Calculated properties

* TlNbOBr4 (space group C2): vdW-DF-cx volume 27 Å³/atom
* LuAlC (space group Cmcm): DFT (r2SCAN) volume 15 Å³/atom
* AlGeI4Br2 (space group I-42m): r²SCAN+rVV10 volume 59 Å³/atom
* TlCuBe2Te4 (space group Pc): DFT (r2SCAN) volume 27 Å³/atom
* Hg2CrO4 (space group P2/c): r²SCAN+rVV10 volume 18 Å³/atom
* RbHg2SbBr2 (space group Amm2): r²SCAN+rVV10 volume 37 Å³/atom
* Na3Sr3GaP4 (space group P63mc): DFT (r2SCAN) volume 26 Å³/atom; vs lab value: volume = 25.49 Å³/atom (diffraction)
* Y8C3I9 (space group C2/m): r²SCAN+rVV10 volume 29 Å³/atom
* SrLa4Ti4O15 (space group P-3c1): DFT (r2SCAN) volume 12 Å³/atom
* NaMgMnGe2 (space group P4/nmm): DFT (r2SCAN) volume 21 Å³/atom
* ZrNiPd2 (space group I4/mmm): DFT (r2SCAN) volume 15 Å³/atom
* hcp Al (space group P63/mmc): DFT (r2SCAN) volume 16 Å³/atom; vs lab value: Al (Fm-3m): volume = 16.41 Å³/atom (diffraction)
* BaPtBi (space group P63/mmc): DFT (r2SCAN) volume 31 Å³/atom
* orthorhombic Bi4Ti3O12 (space group Aea2): DFT (r2SCAN) volume 13 Å³/atom; vs lab value: Bi4Ti3O12 (Fmmm): volume = 12.97 Å³/atom (diffraction)
* Bi2InSe4I (space group R3m): DFT (r2SCAN) volume 33 Å³/atom
* SrIBrF (space group C2/m): DFT (r2SCAN) volume 29 Å³/atom
* RbSbP2S6 (space group P21): r²SCAN+rVV10 volume 25 Å³/atom
* Cs6InPb8 (space group R-3): r²SCAN+rVV10 volume 47 Å³/atom
* LaRuGeSi2 (space group I4mm): DFT (r2SCAN) volume 19 Å³/atom
* LaPtCd2 (space group Cmcm): DFT (r2SCAN) volume 23 Å³/atom
* Li2Be(CN2)2 (space group Ccce): hybrid DFT (HSE06) volume 11 Å³/atom
* YCuO3 (space group P63/mmc): DFT (r2SCAN) volume 12 Å³/atom
* K2Be(CN2)2 (space group I-4): DFT (r2SCAN) volume 16 Å³/atom
* YNbP (space group Pnma): DFT (r2SCAN) volume 19 Å³/atom